DFT results

crystal; space group; system; observed; method; mean atomic volume [Å^3/atom]
GaAlSb2; P-4m2; -; -; PBEsol; 28.8
AuPdIn; F-43m; -; -; PBE; 21.6
α-Ta2C; P-3m1; at 3 GPa; Ta2C (P-3m1) at ambient pressure: volume = 13.77 Å³/atom (293 K, diffraction); PBEsol; 13.5
Al4P3As; R3m; -; -; PBEsol; 21.1
CoNiAl2; P4/mmm; -; -; EAM (force field); 11.5
α-GeTe; -; +0.75% biaxial strain in the (0001) plane; unstrained GeTe (Fm-3m): volume = 27.27 Å³/atom (diffraction); PBEsol; 26.4
Li8SnO6; R-3; -; volume = 8.77 Å³/atom (diffraction); PBEsol; 8.8
rock-salt CaSe; Fm-3m; +0.75% uniaxial strain along [001]; -; MACE-MPA-0+D3(BJ) (machine-learned potential); 25.7
TaNbP2; P4/mmm; -; -; r2SCAN; 16.1
delafossite CuAlO2; R-3m; -; volume = 10.04 Å³/atom (diffraction); PBE; 10.3
ceria (CeO2); -; +2.25% biaxial strain in the (001) plane; unstrained CeO2 (Fm-3m): volume = 13.18 Å³/atom (298 K, diffraction); r2SCAN; 13.8
bcc Na; -; started as bcc; volume = 37.71 Å³/atom (5 K, diffraction); PBE; 37.8
NaTaN2; R-3m; -; -; PBE; 12.2
TaInS2; P-6m2; -; -; PBE; 21.5
halite (NaCl); -; at 2 GPa; NaCl (Fm-3m) at ambient pressure: volume = 22.19 Å³/atom (diffraction); r2SCAN; 20.5
LiGaSi; F-43m; -; volume = 18.83 Å³/atom (diffraction); PBEsol; 17.0